Simulation summary

| Compound | Symmetry | Case | Functional | Remark | Result | experiment |
|---|---|---|---|---|---|---|
| perovskite LuNiO3 | Pnma | - | DFT-r2SCAN | - | magnetic moment 0.20 μB per atom | - |
| Cu2GaAlSe4 | I-4 | uniaxial strain ∥ [001]: -0.5% | MACE-MPA-0 (machine-learned potential) | - | energy relative to the unstrained cell 0.076 meV/atom; uniaxial stress, positive in tension -0.213 GPa | - |
| RhSn | P213 | uniaxial strain ∥ [110]: -1% | DFT-PBEsol | - | energy relative to the unstrained cell 0.754 meV/atom; uniaxial stress, positive in tension -1.363 GPa | - |
| Mo12Pt2AgAl | P2/m | -2% biaxial strain in the (010) plane | DFT-PBE | - | density of states within about 0.4 eV of the Fermi level 0.804 states/eV per atom; energy relative to the unstrained cell 21.06 meV/atom; mean in-plane stress, positive in tension -10.98 GPa | - |
| HfWV2O8 | P2 | - | HSE03 | - | largest spin moment on one atom 1.532 μB | - |
| BaGe | Cmcm | uniaxial strain ∥ [001]: +2% | DFT-PBE | - | volume 34.3 Å³ per atom | unstrained BaGe (Cmcm): volume = 32.45 Å³/atom (diffraction) |
| FeCo6 | R-3m | +0.75% biaxial strain in the (0001) plane | DFT-PBEsol | - | density of states within about 0.2 eV of the Fermi level 1.110 states/eV per atom; spin polarisation near the Fermi level -63.31 %; largest spin moment on one atom 2.354 μB; energy relative to the unstrained cell 1.639 meV/atom; mean in-plane stress, positive in tension 3.313 GPa | - |
| ScNbO4 | Cmmm | (010) plane strained biaxially by +1.2% | MACE-MPA-0 (machine-learned potential) | - | energy relative to the unstrained cell 5.428 meV/atom; mean in-plane stress, positive in tension 5.749 GPa | - |
| Zr3Ge3N8 | R3 | - | DFT-PBE | doubtful | hole mass (harmonic mean over directions) 2.456 m_e | - |
| LiRhZn2 | Fm-3m | - | PET-OMAD-S (machine-learned potential) | - | shear modulus (Hill average) 35.25 GPa; Young's modulus (Hill average) 95.75 GPa; elastic constant C11 126.0 GPa; elastic constant C12 105.8 GPa; elastic constant C44 75.67 GPa; Poisson's ratio (Hill average) 0.358 | - |
| Sn2CSi5 | Cmm2 | - | DFT (LDA) | - | volume 19.6 Å³ per atom | - |
| K2BaGeO4 | I-4 | - | WC | - | electron effective mass 0.44 electron masses | - |
| Na3LiO2 | Pn-3m | - | DFT-r2SCAN | doubtful | hole mass (harmonic mean over directions) 4.543 m_e | - |
| InGa2AsSb2 | I-4m2 | on the lattice of InGa2PSb2 | DFT-PBEsol | - | shear modulus (Hill average) 27.37 GPa; Young's modulus (Hill average) 71.58 GPa; elastic constant C11 102.1 GPa; elastic constant C12 34.51 GPa; elastic constant C13 49.08 GPa; elastic constant C33 88.53 GPa | - |
| γ-HMnO2 | P21/c | at 8 GPa | DFT-r2SCAN | doubtful | hole mass (harmonic mean over directions) 2.165 m_e | - |
| TiSi2O6 | C2 | (100) plane strained biaxially by +1% | rigid-ion Morse (force field) | - | energy relative to the unstrained cell 0.466 meV/atom; mean in-plane stress, positive in tension 0.493 GPa | - |
| LaMnZn2 | P4/mmm | uniaxial strain ∥ [100]: -2% | DFT (LDA) | - | density of states within about 0.2 eV of the Fermi level 0.756 states/eV per atom; spin polarisation near the Fermi level -14.87 %; largest spin moment on one atom 3.587 μB | - |
| Ag2CuSn | Pmn21 | 4 GPa | DFT-PBEsol | - | lattice constant a 4.572 Å; lattice constant b 4.931 Å; lattice constant c 5.755 Å; density 10.19 g/cm³; mean distance to the nearest neighbour 2.780 Å; shortest distance from Cu to its first shell of neighbours 2.797 Å | - |
| V3Pb | P63/mmc | (0001) plane strained biaxially by +0.5% | PET-OMat-S (machine-learned potential) | - | volume 16.6 Å³ per atom | unstrained V3Pb (Pm-3n): volume = 15.04 Å³/atom (diffraction) |
| PbSnSe2 | R-3m | - | DFT-PBE | - | lowest optical phonon at the zone centre (negative if imaginary) 12.41 cm⁻¹ | - |
| rubidium-intercalated graphite (RbC8) | - | uniaxial strain ∥ [010]: -2.25% | DFT-r2SCAN | doubtful | density of states within about 0.4 eV of the Fermi level 0.174 states/eV per atom | - |
| Ag2WO4 | Fd-3m | - | SevenNet-l3i5 (machine-learned potential) | - | lowest optical phonon at the zone centre (negative if imaginary) 49.00 cm⁻¹ | - |
| Pb2SSe | P2/m | (010) plane strained biaxially by -1% | DFT-PBEsol | - | lattice constant a 7.276 Å; lattice constant b 4.277 Å; lattice constant c 10.29 Å; density 8.173 g/cm³; mean distance to the nearest neighbour 2.958 Å; shortest distance from Se to its first shell of neighbours 2.995 Å | - |
| InGaS2 | - | atomically thin sheet, -1.5% in-plane biaxial strain | PBEsol+SOC | doubtful | ionization energy 6.58 eV | - |
| 2H-SiC | P63mc | +1% biaxial strain in the (0001) plane, other dimensions held | DFT-PBE | - | energy relative to the unstrained cell 3.744 meV/atom; mean in-plane stress, positive in tension 5.681 GPa | - |
| MgZnSSe | P3m1 | - | LAK | - | volume 23.3 Å³ per atom | - |
| Pb4Bi2S5Te2 | R-3m | - | DFT (LDA) | - | formation energy -0.61 eV per atom | - |
| zircon-type YAsO4 | - | uniaxial strain ∥ [100]: +1.6% | DFT-PBE | - | lattice constant c 6.335 Å; density 4.604 g/cm³; mean distance to the nearest neighbour 1.822 Å; shortest distance from Y to its first shell of neighbours 2.323 Å; longest distance from Y to its first shell of neighbours 2.424 Å; mean transverse strain -0.253 % | unstrained YAsO4 (ZrSiO4 type, I41/amd): c = 6.23 Å; unstrained YAsO4 (chernovite, I41/amd): density = 4.87 g/cm³ |
| Bi2O2Se | I4/mmm | - | DFT-PBEsol | without LO-TO splitting | highest zone-center phonon 433 cm⁻¹ | - |
| SiZr2TiO8 | Pmm2 | - | DFT (LDA) | doubtful | hole mass (harmonic mean over directions) 1.879 m_e | - |
| CuMg | Pm-3m | [001]–[110] shear strain: +2.25% | PET-OMat-S (machine-learned potential) | without LO-TO splitting | highest zone-center phonon 246 cm⁻¹ | - |
| beta-Cu2P2O7 | C2/m | +1% biaxial strain in the (100) plane, other dimensions held | DFT-PBEsol | not the ground state | density of states within about 0.4 eV of the Fermi level 0.191 states/eV per atom; spin polarisation near the Fermi level -20.27 %; largest spin moment on one atom 0.594 μB; energy relative to the unstrained cell 1.503 meV/atom; mean in-plane stress, positive in tension 2.682 GPa | - |